{"compound": "Fe (iron)", "space_group": "#225", "system": "(1 1 1) face, 3.9 Å thick film", "method": "PBE", "remark": "doubtful", "work function [eV]": 5.07, "lab value": "Fe (Im-3m): work function = 4.3 eV (single crystal, (111) face)"}
{"compound": "1T-PtSe2", "space_group": "P-3m1", "system": "under -1.5% of biaxial strain in the (0001) plane", "method": "PBE+D3(BJ)", "lattice constant a [Å]": 3.715, "lattice constant c [Å]": 4.925, "lab value": "unstrained PtSe2 (1T bulk, P-3m1): a = 3.727 Å"}
{"compound": "Al4PAs2Sb(11-20) surface", "space_group": "#160", "system": "6.1 Å thick film", "method": "HSEsol", "remark": "doubtful: the step to a band edge, which was taken from another method's bands, may not hold here", "calculated band gap [eV]": 0.60}
{"compound": "sodium rhenium oxide Na5ReO6", "space_group": "#12", "system": "neutral Vac_O (site 1 of 2), 36-atom supercell, referenced to the pure elements", "method": "LAK", "remark": "doubtful: it includes the strain energy of another functional's geometry", "formation energy [eV]": 4.18}
{"compound": "WSiC2", "space_group": "P3m1", "system": "B substituting for Si (site 1 of 3), 16.7% B", "method": "PBE", "density of states within about 0.4 eV of the Fermi level [states/eV per atom]": 0.339}
{"compound": "MgHf2O5", "space_group": "Cmcm", "system": "(001) surface, 5.2 Å film", "method": "PBE", "surface energy [J/m2]": 1.67}
{"compound": "MoP (molybdenum phosphide)", "space_group": "#194", "system": "(10-10) face, 5.5 Å thick film", "method": "PBEsol", "remark": "doubtful: it includes the strain energy of another functional's geometry", "surface energy [J/m2]": 1.91}
{"compound": "B1 potassium chloride(1 1 0) surface", "system": "9.0 Å thick film", "method": "PBE", "calculated smallest direct gap [eV]": 4.336, "lab value": "bulk KCl (Fm-3m): band gap = 8.5 eV"}